Li6UO6 (space group R-3m, rhombohedral), uniaxial [1-100] strain of +1% by DFT-PBEsol → static dielectric constant 6.9
PF3 (space group Ama2, orthorhombic) by HSE06+D3 → cell parameter a 8.020 Å, b lattice parameter 8.141 Å, unit-cell parameter c 4.468 Å, ρ 2.003 g cm⁻³, mean NN distance 1.576 Å, shortest P–neighbor distance in the first coordination shell 1.575 Å
BaV3O8 (space group P21/m, monoclinic) by HLE16 → net magnetic moment μ 0.08 μ_B/atom
PbHgSe2 (space group Amm2, orthorhombic), at 2 GPa by DFT (LDA) → average DOS within approximately ±0.2 eV of the Fermi level 0.327 states/eV per atom, Fermi-surface average of vF 4.281 10⁵ m/s
NiPd2Sn4 (space group Cm, monoclinic), (010)-plane biaxial strain: -4.5% by HISS → average DOS within approximately ±0.2 eV of the Fermi level 0.317 states/eV per atom
Cs2HfI3Cl3 (space group Fmm2, orthorhombic) by SevenNet-l3i5+D3(BJ) (machine-learned potential) (remark: without LO-TO splitting) → highest phonon wavenumber at q = 0 (without LO–TO splitting) 290 cm^-1
r-BN (space group R3m, rhombohedral), at 3 GPa by optB88-vdW → calculated minimum direct band gap 4.792 eV; vs measured: BN (hexagonal (h-BN), P63/mmc): smallest direct gap = 6.45 eV (film, doped, 300 K, photocurrent excitation spectroscopy)
Al3AuO6 (space group P-1) by DFT-PBEsol → ρ 6.163 g cm⁻³, mean NN distance 1.836 Å, cell parameter a 2.971 Å, b lattice parameter 5.046 Å, unit-cell parameter c 6.926 Å, mean radius of the first coordination shell around the aluminum site 2.081 Å
Ga5Al3Te3Se5 (space group P3m1, trigonal), at 2 GPa by M06-SX → calculated minimum direct band gap 1.611 eV
Y2Pd12BiSb (space group I4/mmm, tetragonal) by SevenNet-0 (machine-learned potential) → cell volume per atom 17.6 Å³/atom
MgIn2HfO6 (space group R-3, rhombohedral), uniaxial [1-100] strain of -1.5% by optB88-vdW → CBM effective mass 0.34 m_e
Mg2HfGeO6 (space group R3) by MN12-SX → calculated minimum direct band gap 5.928 eV
Ge5Si10C (space group P3m1, trigonal) by DFT-HSE06 → average DOS within approximately ±0.4 eV of the Fermi level 0.026 states/eV per atom
AgLaSe2 (space group R-3m) by DFT-PBEsol → cell volume per atom 24.6 Å³/atom
Cs2BaCdAs2 (space group P-4m2, tetragonal) by SevenNet-0 (machine-learned potential) (remark: doubtful: it relaxed to a cell whose proportions differ from the given one's by over 8%) → cell volume per atom 39.2 Å³/atom
Mn4Ni5 (space group I4/mmm), +3% biaxial strain in the (001) plane, other dimensions held by PBEsol+DMFT (remark: not the ground state) → largest persistent d-electron local moment in the paramagnet 3.438 μB, maximum instantaneous local moment of a d shell 3.620 μB